First-principles data

YNiSi3 [Cmmm]
functional: revTPSS
lattice constant a: 3.902 Å
lattice constant b: 20.888 Å
lattice constant c: 3.913 Å
expt.: a = 3.93, b = 21.021, c = 3.96 Å (single crystal, single-crystal X-ray diffraction, on the paper's own axes)